When CdLi4N2 (space group C2/m) ((0001) biaxial strain, ε = -2.4%) is calculated with HSE06 (remark: doubtful), the electron effective mass is 0.56 m_e.
We ran r²SCAN on AlZnTi (space group P63/mmc) (uniaxial ε_[1-100] = +2%, ε⊥ = 0) and found that its energy relative to the unstrained cell is 4.345 meV/atom and its uniaxial stress, positive in tension is 4.409 GPa.
When Cd2CoMn (space group P4/mmm) is calculated with rMS-RPBEl, the magnetic moment is 1.4 μB/atom.
When NiCuSbS3 (space group P212121) ((001) biaxial strain, ε = +1%) is calculated with r²SCAN, the longest distance from Cu to its first shell of neighbours is 2.287 Å and the strain normal to the (001) plane is -0.813 %.
We ran AM05 on Pb2PtLaSi (space group I4mm) and found that its volume is 24 Å³/atom.
When SnTiBa2O6 (space group Fm-3m) ((001) biaxial strain, ε = -2.25%) is calculated with B3LYP, the computed band gap is 5.1 eV.
When NiTiSi3 (space group Cmmm) is calculated with BEEF-vdW, the density of states within about 0.2 eV of the Fermi level is 0.296 states/eV per atom.
As measured, BaAl2O4 (P63) has an optical gap of 6.5 eV (roughly, at 10 K, by ultraviolet excitation spectroscopy, on a powder). We ran r²SCAN on BaAl2O4 (space group P6322) (-1.2% uniaxial strain along [0001]) and found that its computed smallest direct gap is 4.667 eV.
We ran HSE06 on AgMgBa (space group P4/nmm) (remark: doubtful: it includes the strain energy of another functional's geometry) and found that its formation energy is -0.2 eV/atom.
We ran r²SCAN on Au2AlGaO4 (space group R-3m) and found that its formation energy is -1.7 eV/atom.
We ran DD-r2SCANH on C2H9N11O8 (space group C2/c) (pressurized to 2 GPa) and found that its computed band gap is 6.0 eV.
When C8H6N2O2S4 (space group P-1) (pressurized to 0.5 GPa) is calculated with r2SCAN-L, the hole mass (harmonic mean over directions) is 0.907 m_e.
When Zn2Sb2O7 (space group C2/m) (uniaxial strain ε = -1.2% along [001]) is calculated with HSE06, the computed smallest direct gap is 3.629 eV, the hole mass (harmonic mean over directions) is 2.654 m_e, the energy relative to the unstrained cell is 0.296 meV/atom and the uniaxial stress, positive in tension is -0.427 GPa.
We ran SG4 on MgAgPS2O2 (space group C2) and found that its lowest optical phonon at the zone centre (negative if imaginary) is 55.78 cm⁻¹.
Experimentally, C34H42N6NiS4 (P-1) at ambient pressure has a volume of 10.96 Å³/atom (296 K, diffraction). When C34H42N6NiS4 (space group P-1) (pressurized to 3 GPa) is calculated with LDA (remark: doubtful: the cell isn't fully relaxed), the volume is 8 Å³/atom.
We ran BEEF-vdW on Rb3KCu2Sb2 (space group Pm) and found that its volume is 38 Å³/atom.
When Ga2Ir2ScSr (space group P-3m1) is calculated with SevenNet-l3i5 (machine-learned potential), the lowest optical phonon at the zone centre (negative if imaginary) is 61.27 cm⁻¹.
We ran AM05 on NbHf2AlO8 (space group I-4m2) ((001) biaxial strain, ε = -0.8%) and found that its volume is 12 Å³/atom.
We ran SOGGA11 on OsV2 (space group P-3m1) and found that its density of states within about 0.2 eV of the Fermi level is 0.695 states/eV per atom and its mean Fermi velocity is 4.407 10⁵ m/s.
In the lab, AlNaSe2 (C2/c) shows a volume of 24.88 Å³/atom (diffraction). When AlNaSe2 (space group I-42d) is calculated with r²SCAN, the volume is 26 Å³/atom.
When KAlSe2 (space group I4/mcm) is calculated with PBEsol, the volume is 25 Å³/atom.
We ran r²SCAN on Al2Sc2YN5 (space group R3m) and found that its hole mass (harmonic mean over directions) is 0.426 m_e.
When CdI2-type PdTe2 (applied [0001]–[1-100] shear of +0.75%) is calculated with AM05, the density of states within about 0.2 eV of the Fermi level is 0.506 states/eV per atom, the energy relative to the unstrained cell is 0.059 meV/atom and the shear stress is 0.156 GPa.
We ran PET-OMAD-S (machine-learned potential) on SnPb4S4Te (space group I4mm) and found that its lowest optical phonon at the zone centre (negative if imaginary) is -67.79 cm⁻¹.
When Cr2TiS6 (space group C2/m) (uniaxial ε_[010] = +1.5%, ε⊥ = 0) is calculated with rVV10, the magnetic moment is 0.5 μB/atom.
When InSbTe4 (space group P-1) is calculated with SevenNet-l3i5 (machine-learned potential), the lowest optical phonon at the zone centre (negative if imaginary) is 11.26 cm⁻¹.
We ran PBEsol+DMFT on SnVW2S8 (space group Imm2) (-2.25% biaxial strain in (010), no Poisson relaxation) and found that its largest lasting moment of a d shell in the paramagnet is 0.952 μB, its largest instantaneous moment of a d shell is 1.942 μB and its mass enhancement of the quasiparticles is 2.095.
We ran rVV10 on Pt2S3Te (space group P3m1) and found that its elastic constant C33 is 36.23 GPa, its elastic constant C44 is 26.85 GPa and its Poisson's ratio (Hill average) is 0.251.
We ran rev-vdW-DF2 on Bi6S4Se2Te3 (space group Cm) and found that its electron effective mass is 0.14 m_e.
When CoRu4Mo3 (space group Cmm2) is calculated with vdW-DF, the formation energy is 0.1 eV/atom.
When ZnInSiN3 (space group Cc) (on the lattice of ZnInGeN3) is calculated with vdW-DF-cx, the computed band gap is 1.3 eV.
We ran PBEsol on In2Ag2Te3S (space group C2) and found that its volume is 30 Å³/atom.